{"compound": "Cr-Rh compound Cr₃Rh₄", "space_group": "I4/mmm", "system": "+3% (001) biaxial strain, out-of-plane dimension fixed", "method": "r2SCAN meta-GGA", "density of states within about 0.2 eV of the Fermi energy [states/eV per atom]": 1.068, "strain energy per atom [meV per atom]": 40.81, "average in-plane stress (σxx + σyy)/2 (tensile > 0) [GPa]": 15.78}
{"compound": "Ca4Ni4Ga", "space_group": "C2/m", "method": "r2SCAN meta-GGA", "lattice constant a [Å]": 10.52, "unit-cell parameter b [Å]": 4.109, "c lattice constant [Å]": 8.854, "ρ [g/cm3]": 4.245, "average nearest-neighbour interatomic distance [Å]": 2.586, "lattice parameter β (conventional cell) [deg]": 108.1}
{"compound": "TaWMoS₆ (tantalum tungsten molybdenum sulfide)", "space_group": "Cm", "method": "r2SCAN+D3(BJ)", "remark": "doubtful: the average over energy may be far from the value at the Fermi level itself, and can even change the other way", "density of states within about 0.2 eV of the Fermi energy [states/eV per atom]": 0.287}
{"compound": "Ta-Nb-Ru compound Ta₂Nb₂Ru₅", "space_group": "Immm", "method": "SCAN+rVV10", "remark": "doubtful: it includes the strain energy of another functional's geometry", "ΔEf [eV atom⁻¹]": -0.26}
{"compound": "La3O4At", "space_group": "P4/mmm", "method": "PET-MAD-S 1.6 (machine-learned potential)", "K0 [GPa]": 50}
{"compound": "Hf4Ni4TlInSb2", "space_group": "I-4", "system": "on the lattice of Hf4Pt4TlInSb2", "method": "DFT (PBEsol)", "remark": "doubtful: the gap is so narrow that the bands may be inverted", "CBM effective mass [mₑ]": 0.53}
{"compound": "Al₂SSeTe", "space_group": "P1", "method": "r2SCAN meta-GGA", "lattice constant a [Å]": 3.922, "unit-cell parameter b [Å]": 5.820, "c lattice constant [Å]": 6.706, "ρ [g/cm3]": 3.630, "average nearest-neighbour interatomic distance [Å]": 2.365}
{"compound": "PbHfO₃ (lead hafnium oxide)", "space_group": "I4/mcm", "method": "HSE06+BSE", "refractive index at 589 nm including excitonic effects": 2.590}
{"compound": "SrNiO₂ (strontium nickel oxide)", "space_group": "P4/mmm", "method": "DFT (PBEsol)", "ρ [g/cm3]": 5.881, "average nearest-neighbour interatomic distance [Å]": 2.069, "lattice constant a [Å]": 3.798, "c lattice constant [Å]": 3.489, "average distance from the Ni site to its 4 nearest neighbors [Å]": 1.899}
{"compound": "In-Ga-Bi compound In₆GaBi", "space_group": "P4/mmm", "system": "-3% equibiaxial strain in (100)", "method": "optPBE-vdW", "calculated E_gap [eV]": 0.00}
{"compound": "CsNa₂TaTeSe₃", "space_group": "Cm", "method": "HSE06 hybrid DFT", "first-shell ⟨d⟩ at the Te site [Å]": 2.638}
{"compound": "Ag-Cu-Co-Sn compound AgCu₄CoSn₂", "space_group": "Pmm2", "system": "+2% equibiaxial strain in (010)", "method": "PBEsol+DMFT", "highest long-lived on-site d-electron moment in the paramagnetic (PM) phase [μ_B]": 1.013, "largest instantaneous d-shell moment m_inst [μ_B]": 1.619, "mass enhancement factor": 2.213}
{"compound": "Cu₄P₂O₉", "space_group": "Pnma", "system": "same cell size and shape as Ni₄P₂O₉", "method": "r2SCAN meta-GGA", "remark": "without LO-TO splitting", "ω_max(Γ) [cm⁻¹]": 1150}
{"compound": "Sr₅Bi₂OTe", "space_group": "P4/mmm", "method": "DFT (PBEsol)", "C13 [GPa]": 19.05, "C33 [GPa]": 74.62, "C44 [GPa]": 17.90, "isotropic Poisson ratio (VRH)": 0.242, "polycrystalline P-wave velocity [km s⁻¹]": 3.556, "transverse elastic wave velocity in the polycrystal [km s⁻¹]": 2.074}
{"compound": "Cd-Y-Cu compound CdY₂Cu₂", "space_group": "P4/mbm", "method": "AM05", "density of states within about 0.2 eV of the Fermi energy [states/eV per atom]": 0.903}
{"compound": "9R-ZnS", "space_group": "R3m", "experiment": "ZnS (16-layer polytype, P63mc): volume 19.78 Å³/atom (diffraction)", "method": "HSE06 hybrid DFT", "cell volume per atom [Å^3/atom]": 20.0}
{"compound": "MgPb₂S₂Se", "space_group": "I4mm", "method": "DFT-LDA", "CBM effective mass [mₑ]": 0.26}
{"compound": "Ce-Li-In compound CeLi₂In", "space_group": "P4/mmm", "method": "DFT (PBEsol)", "density of states within about 0.2 eV of the Fermi energy [states/eV per atom]": 1.506, "Fermi velocity averaged over the Fermi surface [10⁵ m/s]": 2.087, "Voigt–Reuss–Hill shear modulus [GPa]": 26.08, "Hill Young's modulus EH [GPa]": 62.07, "C11 [GPa]": 83.45, "C12 [GPa]": 5.41}
{"compound": "Ag-Au-In compound Ag₆Au₂In", "space_group": "Immm", "system": "same cell size and shape as Cu₂Ag₆In", "method": "DFT (PBEsol)", "density of states within about 0.2 eV of the Fermi energy [states/eV per atom]": 0.279}
{"compound": "MgBi₂O₄ (magnesium bismuth oxide)", "space_group": "C2/m", "system": "same cell size and shape as CdBi₂O₄", "method": "DFT (PBEsol)", "remark": "doubtful", "direction-averaged hole mass mh (harmonic mean) [mₑ]": 1.006}
{"compound": "Rh-Cu-Al compound RhCu₃Al₃", "space_group": "R3m", "method": "MACE-MPA-0 (machine-learned potential)", "minimum optical phonon frequency ω_min at the Γ point (imaginary modes negative) [cm⁻¹]": 53.34}
{"compound": "BeTe", "space_group": "F-43m", "system": "-2.4% uniaxial strain along [110]", "experiment": "unstrained BeTe (F-43m): smallest direct gap 4.1 eV (298 K)", "method": "M08-SO", "calculated smallest direct gap [eV]": 6.271}
{"compound": "BaSrAg2Sb2", "space_group": "P-3m1", "method": "PET-MAD-S 1.6 (machine-learned potential)", "cell volume per atom [Å^3/atom]": 30.1}
{"compound": "HfMo₂Se₂Te₄", "space_group": "P3m1", "method": "PBEsol+DMFT", "highest long-lived on-site d-electron moment in the paramagnetic (PM) phase [μ_B]": 0.057, "largest instantaneous d-shell moment m_inst [μ_B]": 1.813, "mass enhancement factor": 1.036}
{"compound": "Pd-Sn compound PdSn₄", "space_group": "Ccce", "experiment": "volume 23.55 Å³/atom (diffraction)", "method": "r2SCAN meta-GGA", "cell volume per atom [Å^3/atom]": 24.2}
{"compound": "TaC₂ (tantalum carbide)", "space_group": "P6/mmm", "method": "SCAN", "density of states within about 0.2 eV of the Fermi energy [states/eV per atom]": 0.428, "Fermi velocity averaged over the Fermi surface [10⁵ m/s]": 8.134}
{"compound": "Ti-Au compound TiAu₄", "space_group": "I4/m", "method": "TPSS", "density of states within about 0.2 eV of the Fermi energy [states/eV per atom]": 0.694}
{"compound": "Y₂Ag₂ZrSnS₈", "space_group": "C2/m", "method": "MACE-MPA-0 (machine-learned potential)", "cell volume per atom [Å^3/atom]": 24.3}
{"compound": "MnTaMoIr", "space_group": "P-43m", "method": "r2SCAN meta-GGA", "remark": "doubtful", "ΔEf [eV atom⁻¹]": -0.30}
{"compound": "Ba4Hg2AsP3", "space_group": "P1", "system": "P1 order with 38% unlike pairs", "method": "MACE-MPA-0 (machine-learned potential)", "total energy with respect to the Cm configuration with 44% unlike-atom pairs [meV per atom]": 3.652}
{"compound": "Ga₆NAs₅", "space_group": "P3m1", "method": "OFR2", "calculated E_gap [eV]": 0.00}
{"compound": "LaY₃As₄ (lanthanum yttrium arsenide)", "space_group": "Cmmm", "method": "DFT (PBEsol)", "density of states within about 0.2 eV of the Fermi energy [states/eV per atom]": 0.119}